DFT results

cubic PmPd$_4$Ag (F-43m) was studied in a learned potential, at 300 K with vibrations, on a structure that the potential relaxed and DFT didn't, where its volume at 300 K with vibrations by a learned potential equals 17.62 Å³ per atom.

Within a learned potential, at 300 K with vibrations, on a structure that the potential relaxed and DFT didn't, cubic Mg$_3$HfNi$_8$Ga$_4$ (Pm-3m) is found to have a volume at 300 K with vibrations by a learned potential of 13.20 Å³ per atom.

Within a learned potential, at 300 K with vibrations, on a structure that the potential relaxed and DFT didn't, Sr4Re6O19 (I23) is found to have a volume at 300 K with vibrations by a learned potential of 13.42 Å³ per atom.

As measured, LaPd3 (Pm-3m) has a volume of 18.85 Å³/atom (diffraction). Within a learned potential, at 300 K with vibrations, on a structure that the potential relaxed and DFT didn't, cubic LaPd$_3$ (Pm-3m) is found to have a volume at 300 K with vibrations by a learned potential of 18.27 Å³ per atom.

In the lab, CrO2 (P42/mnm) shows a volume of 9.50 Å³/atom (diffraction). Within a learned potential, at 300 K with vibrations, on a structure that the potential relaxed and DFT didn't, CrO2 (Pbcn) is found to have a volume at 300 K with vibrations by a learned potential of 9.35 Å³ per atom.

Rb6MgF8 (Fm-3m) was studied in a learned potential, at 300 K with vibrations, on a structure that the potential relaxed and DFT didn't, where its volume at 300 K with vibrations by a learned potential equals 21.86 Å³ per atom.

PON (R-3) was studied in a learned potential, at 300 K with vibrations, on a structure that the potential relaxed and DFT didn't, where its volume at 300 K with vibrations by a learned potential equals 13.91 Å³ per atom.

Within a learned potential, at 300 K with vibrations, on a structure that the potential relaxed and DFT didn't, monoclinic Sc$_2$GaS$_4$ (C2/m) is found to have a volume at 300 K with vibrations by a learned potential of 22.18 Å³ per atom.